When UCu$_2$Si$_2$ [I4/mmm] is calculated with r²SCAN, the maximum on-site magnetic moment is 2.34 μB, the μ$_{0M}$ is 0.00 T, the absolute spin polarisation at the Fermi level is 0.00 % and the E(lowest non-FM order) − E(FM) is -5 meV per magnetic atom. Measurements on it find an ordered moment of 2 μB (for U, neutron powder diffraction) and a net moment of 0.35 μB/atom (at 2 K, by magnetisation measurements, on a single crystal).

When In$_5$Sn$_2$Bi$_5$(1 1 -2) [C2/m] is calculated with r²SCAN+rVV10, the vacuum work function is 4.10 eV.

When MnIn$_{31}$O$_{32}$ [I4mm] is calculated with HSEsol, the D$_{calc}$ is 6.09 g cm⁻³ and the formation energy ΔE$_{cp}$ relative to the most competing phases is 26 meV per atom.

When Li$_2$Mg$_2$Cu [R-3m] is calculated with r²SCAN, the D$_{calc}$ is 2.42 g cm⁻³, the formation energy ΔE$_{cp}$ relative to the most competing phases is 15 meV per atom, the E$_{coh}$ per atom is 2.15 eV per atom and the N(E$_F$) is 0.36 per eV per atom.

We ran r²SCAN+rVV10 on La$_2$AlGe$_2$ [C2/c] and found that its maximum on-site magnetic moment is 0.12 μB, its μ$_{0M}$ is 0.06 T, its absolute spin polarisation at the Fermi level is 9 % and its E(lowest non-FM order) − E(FM) is 7 meV per magnetic atom.

When CsCdBr$_3$ [Pnma] is calculated with r²SCAN+rVV10, the net magnetic moment μ is 0.00 μB per atom.

We ran r²SCAN+rVV10 on ordered InSb$_{0.5}$As$_{0.5}$ [I-42d] and found that its Wulff shape elongation is 1.01, its ECS flatness is 1, its area fraction of the dominant facet family in the Wulff shape is 59 %, its ⟨γ⟩_Wulff is 0.62 J m⁻², its formation energy E$_f$ of 5 nm NPs is -0.114 eV per atom and its equilibrium crystal shape (ECS) sphericity Ψ is 0.93.

We ran r²SCAN on a neutral Ca vacancy in Ca4Ag3Sn [R-3m] and found that its total magnetic moment change ΔM upon vacancy formation is 0.00 μB.

We ran r²SCAN+rVV10 on Heusler Co$_2$NbAl and found that its D$_{calc}$ is 7.61 g cm⁻³, its formation energy ΔE$_{cp}$ relative to the most competing phases is -123 meV per atom, its E$_{coh}$ per atom is 5.58 eV per atom and its N(E$_F$) is 0.20 per eV per atom.

We ran r²SCAN on ZnIn2PbP4 [I-42m] and found that its D$_{calc}$ is 5.24 g cm⁻³, its formation energy ΔE$_{cp}$ relative to the most competing phases is 89 meV per atom and its E$_{coh}$ per atom is 3.05 eV per atom.

When Y3BiO6 [R-3] is calculated with G0W0@r²SCAN, the quasi-particle gap from single-shot GW is 4.40 eV.

When Sn on As's site in AsS2 [P21] is calculated with the study of a defect (r²SCAN+rVV10, against HSE06's band edges), the defect formation energy for a midgap Fermi level, minimized over the allowed atomic chemical potentials is 0.85 eV.

When the (010) surface of Mn3Ga4 [C2/m] is calculated with r²SCAN, the vacuum work function is 4.40 eV.

When Sr$_2$NiNbO$_6$(1 1 0) [I4/m] is calculated with r²SCAN, the surface energy γ is 1.35 J m⁻².

When K$_2$WO$_4$ [C2/m] is calculated with HSE06, the computed band gap is 6.20 eV.

When Fe$_3$Ni$_3$Pt$_2$ [Fmmm] is calculated with r²SCAN, the V/N is 12.4 A^3/atom.

We ran HSE06 on Al2SiO4(OH)2 [Pna21] and found that its computed minimum direct band gap is 7.62 eV.

We ran r²SCAN on Heusler Ni$_2$ZrGa and found that its net magnetic moment μ is 0.00 μB per atom.

We ran r²SCAN on KAu$_3$Tl$_4$ [P4/mmm] and found that its V/N is 28.0 A^3/atom.

When La$_2$RuN$_3$ [Immm] is calculated with r²SCAN, the maximum on-site magnetic moment is 0.99 μB, the μ$_{0M}$ is 0.00 T, the absolute spin polarisation at the Fermi level is 0.00 % and the E(lowest non-FM order) − E(FM) is -85 meV per magnetic atom.

When an interstitial fluorine atom (F$_{\mathrm{i}}$) in Ni$_5$Pt$_7$ [C2/m] is calculated with r²SCAN, the binding energy E$_b$ of one inserted F atom is 0.31 eV, the lattice volume expansion due to a single fluorine interstitial is 14.6 Å^3 and the change in total magnetic moment of the cell on adding one F atom is 1.32 μB.

When KPd$_6$Se$_2$ [P4/mmm] is calculated with r²SCAN, the V/N is 19.0 A^3/atom.

When the (100) surface of MnFe4Ga [P-1] is calculated with r²SCAN, the surface energy γ is 2.00 J m⁻².

When ordered Mg$_{0.5}$Cd$_{0.5}$GeP$_2$ [I-4] is calculated with r²SCAN for the defects, against the other code's G0W0 band edges, the p-type pinning level above the G0W0 valence band edge is 0.65 eV and the n-type pinning energy below the G0W0 conduction band minimum is 0.16 eV.